First-principles data

* Mn5NiCu4 (P3m1): DFT-r2SCAN (remark: not the ground state; doubtful) E_f 0.13 eV/atom
* La2Cu2O5 (Pbam), -2.4% biaxial strain in the (001) plane: DFT-PBEsol calculated bandgap 0.00 eV
* Zn6Sn (R-3m), on the lattice of Ag6Sn: DFT-r2SCAN mean NN distance 2.653 Å, avg. NN distance at the Zn site (14 neighbors) 3.062 Å
* KGaSiS4 (C2): DFT-PBEsol E_f -0.85 eV/atom
* Sr2SOCl2 (C2): rev-vdW-DF2 (remark: doubtful) directionally averaged hole effective mass (harmonic mean) 1.905 m_e
* MnTe2 (R-3m): r²SCAN+rVV10 density of electronic states g(E) within roughly 0.2 eV on either side of the Fermi level 0.423 states/eV per atom, spin polarization near the Fermi level 64.30 %, largest local magnetic moment (spin contribution) 3.663 μ_B [expt.: MnTe2 (Pa-3): ordered moment 4.28 μB (for Mn, at 4 K)]
* Rb4HfSe4 (I-42m): DFT-PBEsol directionally averaged hole effective mass (harmonic mean) 2.460 m_e
* NbMo (R-3m): PET-OMAD-S (machine-learned potential) bulk modulus K 199 GPa
* La2Mn2O5 (Pbam): vdW-DF2 net magnetization 0.80 μB per atom
* BaCrF6 (R-3m), spins alternating (10-11) planes: DFT-HSE06 largest local magnetic moment (spin contribution) 1.942 μ_B
* CoSe (P42/mmc): DFT-PBEsol V/N 16.1 Å^3/atom [expt.: CoSe (P63/mmc): volume 15.12 Å³/atom (diffraction)]
* TiWAlC (P-6m2), +1% uniaxial strain along [1-100], other dimensions held: DFT-r2SCAN mean NN distance 2.284 Å, d_min(W–first shell) 2.128 Å, maximum distance from W to its first-shell neighbors 2.134 Å